## C6Mo2Si3Ti in P3m1
r²SCAN results
volume: 11.6 Å³ per atom

## C3S8 in P-1
TASK results
theoretical smallest direct gap: 2.061 eV

## W2HfS2Se4 in P3m1
r²SCAN+D3(BJ) results
volume: 21.4 Å³ per atom

## As2Sb2Se3Te3 in P2/m
rVV10 results
energy of formation: -0.10 eV per atom

## ZnWO4 (zinc tungsten oxide) in P2/c, under 20 GPa pressure
HSE06+BSE results
refractive index at 589 nm with excitons: 2.399
expt.: ZnWO4 (P2/c) at ambient pressure: refractive index 2.19 (single crystal, at 633 nm)

## Ag2BaF8Ir in P2/m, +4.5% (100) biaxial strain
r²SCAN results
remark: doubtful
energy relative to the unstrained cell: 12.33 meV/atom

## ScSe3 in Cmcm, under uniaxial strain of -1.2% in the [010] direction
rev-vdW-DF2 results
density of states within about 0.2 eV of the Fermi level: 0.220 states/eV per atom
energy relative to the unstrained cell: 0.867 meV/atom
uniaxial stress, positive in tension: -0.884 GPa

## BaHMgSb in P4/nmm
HSE06 results
elastic constant C33: 30.15 GPa
elastic constant C44: 29.31 GPa
Poisson's ratio (Hill average): 0.216
longitudinal speed of sound in a polycrystal: 3.664 km/s
transverse speed of sound in a polycrystal: 2.205 km/s
elastic Debye temperature: 246.2 K

## CaS2 (calcium disulphide) in C2/c
mBJ results
remark: doubtful
mean electron mass: 0.38 electron masses

## RaO (radium oxide) in P6_3/mmc
GAM results
volume: 24.1 Å³ per atom

## inverse Heusler CoGeMn2 in F-43m, -0.75% (001) biaxial strain
PBEsol results
remark: doubtful
net moment: 0.75 μB per atom
expt.: unstrained CoGeMn2 (F-43m): saturation moment per atom 0.7475 μB (polycrystal, 5 K, SQUID)

## HfSe3 (hafnium triselenide) in Cmcm
HSE06+D3 results
theoretical band gap: 0.89 eV
expt.: HfSe3 (P21/m): band gap 1.02 eV

## 4Ha-tantalum(IV) selenide
r²SCAN-L results
density of states within about 0.4 eV of the Fermi level: 0.662 states/eV per atom

## Ag2ZnSnS4 (AZTS) in Aem2
PBEsol results
volume: 22.3 Å³ per atom

## AuS (gold monosulfide) in Fm-3m
LDA results
volume: 17.1 Å³ per atom

## Cd5SSe4SnTe in Cm, lattice parameters set to Pb5SnSTeSe4 values
GW (G0W0 from r²SCAN) results
theoretical band gap: 1.45 eV

## MnB4 (manganese tetraboride) in Pnnm, under uniaxial strain of +0.75% in the [001] direction
PBEsol results
longest distance from Mn to its first shell of neighbours: 2.230 Å
mean transverse strain: -0.121 %

## AlGaNb2O8 in Cm, under uniaxial strain of +0.5% in the [001] direction
HSE06 results
theoretical smallest direct gap: 5.374 eV

## YLi2Ga2 in I4/mmm
PET-OMat-S (machine-learned potential) results
elastic constant C11: 103.4 GPa
elastic constant C12: -1.16 GPa
elastic constant C13: 37.79 GPa
elastic constant C33: 77.28 GPa
elastic constant C44: -15.12 GPa

## Co2NbRu2Ti in Imm2, +0.75% (010) biaxial strain
r²SCAN results
density of states within about 0.2 eV of the Fermi level: 1.181 states/eV per atom
energy relative to the unstrained cell: 1.807 meV/atom
mean in-plane stress, positive in tension: 2.811 GPa

## CoNbSi in P-62m
OFR2 results
remark: doubtful: it includes the strain energy of another functional's geometry
energy of formation: -0.54 eV per atom

## IrO4W in Cmmm, +1% (100) biaxial strain
r²SCAN results
density of states within about 0.2 eV of the Fermi level: 0.242 states/eV per atom
mean in-plane stress, positive in tension: 5.841 GPa

## CaIr2In2 in P21/m
MACE-MPA-0 (machine-learned potential) results
energy of formation: -0.27 eV per atom

## Cu2CdSnSe4 (copper cadmium tin selenide) in Ama2
PET-OMAD-S (machine-learned potential) results
energy of formation: -0.28 eV per atom